DFT results

Task: estimate the r2SCAN+rVV10 result for GaZn4AgV2 in P4/mmm.
Answer: calculated bandgap 0.00 eV

Q: What does r2SCAN+rVV10 give for Sc2Zn2S5 in C2/m?
A: The magnetic moment per atom is 0.00 μB/atom.

Q: What does HSE give for OsInO4 in P-42_1m?
A: The calculated minimum direct band gap is 1.65 eV.

Task: estimate the r2SCAN+U result for Ni3SiO5 in P2_1/m.
Answer: crystal density 4.75 g/cm^3 and ΔE vs. competing phases 332 meV/atom

Q: What does PBEsol+DMFT at 600 K with a fixed double counting give for Al3CuFe2 in P4/mmm (double counting: fixed, bands: pbesol, kelvin: 600)?
A: The proportion of states on the magnetic ions at the poorer edge of the DMFT band gap, defined as 0 if the gap is absent or set by a broad band is 0.00 %.

Q: What does r²SCAN give for PtSr5C2S2 in Cmcm?
A: The volume is 27.6 Å³/atom.

Q: What does r2SCAN+U give for ReTi5Ba2O14 in R-3m?
A: The maximum on-site magnetic moment is 1.22 μB, the magnetic polarization J is 0.00 T and the energy advantage of parallel spin alignment over the best alternative arrangement is -142 meV per magnetic atom.

Task: estimate the r²SCAN result for the (013) surface of PdFe2Mn in Immm.
Answer: surface energy γ 1.87 J m-2

Q: What does r2SCAN+U give for Fe23Zn6O40 in Cm?
A: The maximum on-site magnetic moment is 4.01 μB, the magnetic polarization J is 1.17 T and the energy advantage of parallel spin alignment over the best alternative arrangement is -72 meV per magnetic atom.

Q: What does r²SCAN give for the (151) surface of FeIr5 in Cmmm?
A: The surface energy γ is 2.74 J m-2.

Q: What does r²SCAN give for half-Heusler SnPtTh?
A: The crystal density is 11.54 g/cm^3, the ΔE vs. competing phases is -111 meV/atom and the atomization energy per atom is 6.11 eV atom⁻¹.

Measurements on LiAlSiO4·H2O (Pna21) find a volume of 10.55 Å³/atom (diffraction).
Q: What does the RPA on the volume (on r2SCAN's orbitals) give for zeolite Li-ABW (LiAlSiO4·H2O)?
A: The equilibrium volume V0 within the random phase approximation (RPA) is 10.62 Å³/atom.

Measurements on LiNO3 (R-3c) find a formation enthalpy of -483.1 kJ/mol (298 K).
Q: What does r²SCAN give for lithium nitrate in P4_332?
A: The formation energy from the elements is -0.99 eV atom⁻¹.

Task: estimate the r2SCAN+rVV10 result for Al2BiSe5 in R-3m.
Answer: magnetic moment per atom 0.00 μB/atom

Q: What does r²SCAN give for Pt16Si15As in Pm?
A: The magnetic moment per atom is 0.00 μB/atom.

Task: estimate the r²SCAN result for WFeSi in Ama2.
Answer: formation energy from the elements -0.27 eV atom⁻¹